formula & symmetry & system & theory & remark & result & lab value \\
\hline
LaFeO$_3$ & R$\bar{3}$c & initial symmetry R$\bar{3}$c & PBEsol & - & DOS within ~0.2 eV of E$_F$ 0.490 states/eV per atom; spin polarisation of the electronic states near the Fermi level -64.12 %; maximum local spin moment 2.532 Bohr magnetons & LaFeO3 (Pnma): ordered moment = 4.6 μB (for Fe) \\
Pt$_8$Ge$_3$Si & Pmm2 & - & AM05 & doubtful: it includes the strain energy of another functional's geometry & E$_f$ -0.3 eV/atom & - \\
ScInN$_2$ & P4/mmm & - & PBEsol & - & wavenumber of the lowest-lying optical phonon at the Brillouin zone centre (negative if imaginary) 150.2 1/cm & - \\
CuVSSe & Pmm2 & (001) biaxial strain, ε = -0.5% & PET-OMat-S (machine-learned potential) & - & ΔE vs. the undeformed cell 0.174 meV per atom; mean biaxial stress (tension positive) -0.268 GPa & - \\
FeNiB & Ima2 & at a pressure of 16 GPa & SCAN & - & DOS within ~0.2 eV of E$_F$ 0.519 states/eV per atom; spin polarisation of the electronic states near the Fermi level -54.36 %; maximum local spin moment 2.358 Bohr magnetons & - \\
ScN & Fm$\bar{3}$m & at a pressure of 9 GPa & PET-OMat-S (machine-learned potential) & without LO-TO splitting & highest Γ-point phonon frequency 316 1/cm & ScN (Fm-3m): highest zone-centre phonon = 340.7 cm⁻¹ (film, spectroscopic ellipsometry) \\
Al$_2$AsSb & P3m1 & +2% biaxial strain in (0001), no Poisson relaxation & PET-OMAD-S (machine-learned potential) & - & wavenumber of the lowest-lying optical phonon at the Brillouin zone centre (negative if imaginary) 61.86 1/cm & - \\
BaSrCd$_4$Si$_4$ & Cm & (001) biaxial strain, ε = +3% & PET-OMat-S (machine-learned potential) & - & volume 25 Å³ per atom & - \\
Co$_{21}$B$_6$Sn$_2$ & Fm$\bar{3}$m & - & PBE & - & volume 10 Å³ per atom & - \\
γ-Si$_3$N$_4$ & - & (001) biaxial strain, ε = -0.8% & PBEsol & - & ΔE vs. the undeformed cell 2.041 meV per atom; mean biaxial stress (tension positive) -4.910 GPa & - \\
PbCaZr$_2$O$_6$ & Cmmm & - & r2SCAN+rVV10 & - & volume 14 Å³ per atom & - \\
Sb$_2$S$_3$ & R$\bar{3}$m & - & LDA & without LO-TO splitting & highest Γ-point phonon frequency 289 1/cm & - \\
Ba$_3$P$_4$ & Fdd2 & - & TASK & - & reciprocal of the direction-averaged inverse hole effective mass 0.815 mₑ & - \\
YSc$_2$InN$_4$ & Pmm2 & (001) biaxial strain, ε = -1% & r2SCAN & - & maximum first-shell In–neighbour separation r$_{max}$ 2.421 Å; ε$_⊥$ (normal to the (001) plane) 0.560 % & - \\
gray antimony (Sb) & - & at a pressure of 1.5 GPa & PBE & - & volume 31 Å³ per atom & Sb (R-3m) at ambient pressure: volume = 30.21 Å³/atom (299 K, diffraction) \\
Sn$_2$Ge$_2$S$_4$TeSe$_3$ & - & 2D form, biaxial in-plane strain ε = +1.6% & HSE03 & doubtful: the step to a band edge, which was taken from another method's bands, may not hold here & computed band gap 0.0 eV & - \\
Pt4GeSi3 & Pm & -0.5% uniaxial strain along [010] & PBEsol & - & lattice constant a 5.640 Å; b 3.605 Å; lattice parameter c 5.982 Å; calculated density 12.80 g/cm^3; average distance from each atom to its closest neighbor 2.432 Å; min. Ge–1NN distance 2.506 Å & - \\
BSb & P6$_3$/mmc & - & r2SCAN+rVV10 & - & volume 24 Å³ per atom & - \\
TaInSe$_2$ & P$\bar{6}$m2 & - & optB88-vdW & - & volume 25 Å³ per atom & - \\
Nb$_3$NiZn & I4mm & +1.6% strain along [100], no Poisson relaxation & PET-OMAD-S (machine-learned potential) & - & ΔE vs. the undeformed cell 2.306 meV per atom; axial stress under uniaxial loading (tensile positive) 2.949 GPa & - \\
Pb$_2$TiHfO$_6$ & Pmm2 & - & MACE-MPA-0 (machine-learned potential) & - & wavenumber of the lowest-lying optical phonon at the Brillouin zone centre (negative if imaginary) -48.25 1/cm & - \\
tetragonal BiOCl & - & uniaxial [110] strain of +1.5% & PBE+D3(BJ) & - & wavenumber of the lowest-lying optical phonon at the Brillouin zone centre (negative if imaginary) 67.01 1/cm & - \\
Ga$_3$AlP$_4$ & P3m1 & lattice fixed to that of Ga$_3$AlAs$_4$ & HSE06@PBE & - & computed band gap 1.8 eV & - \\
Mn2SbCl & P-6m2 & - & PBE+rVV10L & - & maximum local spin moment 3.977 Bohr magnetons & - \\